Task: estimate the DFT-r2SCAN result for MgAl₆SiC₄O₄ [F4̄3m, No. 216].
Answer: net magnetization 0.00 μB/atom

Q: What does DFT-r2SCAN give for the rubidium scandium oxide RbScO₂ [R3̄m, No. 166]?
A: The volumetric mass density is 4.60 g/cm^3, the formation energy with respect to competing phases is -22 meV per atom and the crystal binding energy relative to isolated atoms is 5.53 eV per atom.

Task: estimate the DFT-HSE06 result for BST50 [I4mm, No. 107].
Answer: calculated band gap 3.33 eV
Measurements on Ba0.5Sr0.5TiO3 (alloy, Pm-3m) find an optical gap of 3.05 eV (film, spin-coated at 5500 rpm on Si, annealed at 850 C, Tauc plot from reflectance).

Q: What does DFT-r2SCAN give for NdNi2Sb2 [P4/nmm]?
A: The volumetric mass density is 8.49 g/cm^3, the formation energy with respect to competing phases is 0 meV per atom and the N(E_F) is 0.40 per eV per atom.

Q: What does r²SCAN+rVV10 give for the (0001) facet of HfSnGeS₆ [P312, No. 149]?
A: The semilocal ionization energy is 6.78 eV and the semilocal electron affinity χ = E_vac − E_C is 5.94 eV.

Task: estimate the DFT-HSE06 result for thallium metavanadate [Pbcm, No. 57].
Answer: calculated band gap 3.88 eV

Task: estimate the DFT-r2SCAN result for Pd₇InPo₂ [P4mm, No. 99].
Answer: volumetric mass density 11.65 g/cm^3, formation energy with respect to competing phases 24 meV per atom, crystal binding energy relative to isolated atoms 3.85 eV per atom and N(E_F) 0.53 per eV per atom

Q: What does DFT-HSE06 give for gallium oxyhydroxide [Cmc2₁, No. 36]?
A: The calculated smallest direct gap is 5.11 eV.
As measured, GaO(OH) (α, Pnma) has an optical gap of 5.27 eV (direct allowed transition, sol-gel dip-coated film on quartz, UV-VIS absorption).

Task: estimate the DFT-r2SCAN result for phenacite (beryllium silicate).
Answer: calculated smallest direct gap 6.74 eV
In experiments on it, the band gap is 8.5 eV (single crystal, 300 K, estimate from VUV reflection and luminescence excitation spectra).

Task: estimate the DFT-HSE06 result for SrAlSiN₃ [Cc, No. 9].
Answer: calculated band gap 4.60 eV

Q: What does DD-r²SCANH with spin-orbit coupling give for the potassium yttrium oxide KYO₂ [R3̄m, No. 166]?
A: The calculated band gap is 7.11 eV.

Task: estimate the vdW-DF3-opt2 result for BiICl₂ [C2/m, No. 12].
Answer: volume 34.8 Å³/atom

Q: What does r²SCAN+U give for Ba5Ni3Ti2O15 [P-3m1]?
A: The volumetric mass density is 6.30 g/cm^3 and the formation energy with respect to competing phases is 27 meV per atom.

Q: What does DFT-r2SCAN give for the (210) surface of NiBe [Pm-3m] (no spin)?
A: The workfunction is 4.66 eV.

Task: estimate the r²SCAN+rVV10 result for the (101) facet of Cs₂YbI₂Br₂ [I4/mmm, No. 139] (remark: perhaps lowered by a distortion).
Answer: surface energy γ 0.22 J m-2

Task: estimate the LDA (charged gate) result for CN|Si4|CN at −0.48% strain with 25×10¹² holes per cm².
Answer: Stark shift of the band gap -34 meV, gate voltage V_g -6.60 V and SiO₂-equivalent thickness of the total gate capacitance 1.72 nm